dimanganese boride (Mn$_2$B) [I4/mcm, #140], -1% biaxial strain in the (100) plane by HSE06 → calculated band-gap energy 0.00 eV [measured: unstrained Mn2B (phase not stated): band gap = 0 eV (a metal, no gap)]
silver zinc tin sulfide (Ag$_2$ZnSnS$_4$) [I$\bar{4}$2m, #121], +1.5% biaxial strain in the (001) plane by r2SCAN (remark: without LO-TO splitting) → maximum zone-center phonon frequency (no LO-TO splitting) 329 cm-1
KNaAsH [P3m1, #156], on the lattice of KNaPH by r2SCAN (remark: without LO-TO splitting) → maximum zone-center phonon frequency (no LO-TO splitting) 1986 cm-1
NbRhCoZn [I$\bar{4}$m2, #119], at 20 GPa by PBEsol → mean atomic volume 12.4 A^3/atom
silver aluminum sulfide (AgAlS$_2$) [P4$_2$/m, #84] by r²SCAN0 → mean atomic volume 28.2 A^3/atom [measured: AgAlS2 (P3m1): volume = 18.14 Å³/atom (diffraction)]
Hf$_3$Ru$_2$Cu [P4/mmm, #123] by PET-OMat-S (machine-learned potential) → bulk elastic modulus 165 GPa
scandium dioxide (ScO$_2$) [P$\bar{1}$, #2] by HSE06 (remark: doubtful: the cell isn't fully relaxed) → mean atomic volume 11.0 A^3/atom
Fe3SnAl2 [P4/mmm], on the lattice of Fe3GaAl2 by r2SCAN (remark: doubtful: it relaxed to a cell whose proportions differ from the given one's by over 8%) → net magnetization 0.88 μB per atom
beta-beryllium oxide by M08-HX → calculated band-gap energy 12.10 eV [measured: BeO (P63mc): band gap = 10.6 eV]
Si$_7$Ge$_9$ [P3m1, #156], +2.4% uniaxial strain along [0001], other dimensions held by r2SCAN → calculated min. direct gap 0.653 eV
SnGe7 [P-4m2] by r2SCAN → lowest ω$_{opt}$(Γ) (< 0 if imaginary) 57.69 cm-1
AgGaP$_2$Se$_4$S$_2$ [C2, #5] by PET-OMat-S+D3(BJ) (machine-learned potential) → bulk elastic modulus 28 GPa
MgNaAgSnS$_4$ [I$\bar{4}$, #82] by r2SCAN → highest Γ-point phonon frequency of the simulation cell 348.9 cm-1
CaFe$_2$Si$_2$ [I4/mmm, #139], +2% uniaxial strain along [100] by r2SCAN → lowest ω$_{opt}$(Γ) (< 0 if imaginary) 160.4 cm-1
B$_3$PSb$_2$ [P3m1, #156] by PBEsol (remark: without LO-TO splitting) → maximum zone-center phonon frequency (no LO-TO splitting) 736 cm-1
SiO2 [Ima2] by PBEsol (remark: without LO-TO splitting) → maximum zone-center phonon frequency (no LO-TO splitting) 1204 cm-1 [measured: SiO2 (P42/mnm): highest zone-centre phonon = 966.2 cm⁻¹ (Raman)]
Mg$_2$AsPS$_6$ [R3, #146] by DD-PBE0 → calculated min. direct gap 3.424 eV
SrPdP [I41md], -1.5% uniaxial strain along [100] by PBEsol+DMFT → largest screened d-shell local moment in the paramagnetic phase 0.031 μB, max. instantaneous d moment 0.670 μB, quasiparticle mass renormalization 1.018
HfPdGe [Pnma, #62] by r2SCAN → bulk elastic modulus 171 GPa
sodium hexafluorotitanate (Na$_2$TiF$_6$) [P$\bar{3}$1m, #162] by r²SCAN+D3(BJ)-ATM → mean clamped-ion dielectric constant 2.171, isotropically averaged refractive index n(λ → ∞) 1.474, birefringence Δn (n$_e$ − n$_o$) 0.009 [measured: Na2TiF6 (hexagonal, P321): refractive index = 1.419 (at 589 nm, in the basal plane)]
delafossite YCuO$_2$ [R$\bar{3}$m, #166], +2.4% biaxial strain in the (0001) plane by PBEsol → lattice strain Δd/d$_0$ of the (0001) planes -1.555 %
InGa$_3$AlSb$_5$ [R3m, #160] by r²SCAN+D3(BJ) → ΔE$_f$ -0.19 eV/atom
Ti$_3$Se$_5$S [P31m, #157] by rVV10 → mean atomic volume 22.0 A^3/atom
LaNi2As2 [P-3m1] by PBEsol → N(E) within ~0.2 eV of E$_F$ 0.678 states/eV per atom, Drude ħω_p (rms average over x, y and z) 4.095 eV, intraband plasma frequency ω$_p$ (E ∥ ab) 4.096 eV, free-carrier plasma energy in the c direction 4.093 eV, ρ$_{0λ}$ averaged over transport directions 13.54 10⁻¹⁶ Ω m², ρλ perpendicular to the c-axis 13.11 10⁻¹⁶ Ω m²
Cd$_4$SnTe$_5$ [I4/mmm, #139], on the lattice of Ca4SnTe5 by r²SCAN+SOC → N(E) within ~0.2 eV of E$_F$ 0.277 states/eV per atom
Ru2CuAl6 [P-3m1] by r2SCAN → ρ$_{calc}$ 4.835 g cm⁻³, average nearest-neighbour interatomic distance 2.508 Å, unit-cell parameter a 4.097 Å, unit-cell parameter c 10.10 Å, ⟨d$_{NN}$⟩ (Ru site, 8-fold coordination) 2.513 Å
AlN [Fm-3m], +1.2% shear strain between [110] and [001] by AM05 → strain-induced change in total energy 1.169 meV/atom, shear stress τ 3.737 GPa
CaScTaIr2 [I-4m2] by r2SCAN → phonon resistivity ρ$_{ph}$ perpendicular to c at T = 300 K 63.44 μΩ-cm, phonon-limited resistivity along the c axis at 300 K 46.37 μΩ-cm, electron-phonon coupling constant λ 0.392, average distance an electron travels between collisions at 300 K 4.720 nm
Mo$_4$WRu$_3$ [I4/mmm, #139] by PBEsol → lowest ω$_{opt}$(Γ) (< 0 if imaginary) -128.6 cm-1
Cs$_2$Ag$_2$ZrS$_3$Se [P1, #1] by PBEsol → lowest ω$_{opt}$(Γ) (< 0 if imaginary) 30.17 cm-1, mean clamped-ion dielectric constant 5.125, isotropically averaged refractive index n(λ → ∞) 2.264
Cs4AuCuAs2 [C2/m], at 2 GPa by PBEsol → lowest ω$_{opt}$(Γ) (< 0 if imaginary) 40.60 cm-1
Rb$_2$HfCl$_2$Br$_4$ [C2/m, #12] by PBEsol (remark: doubtful) → hole eff. mass (directional harmonic avg.) 1.203 m_e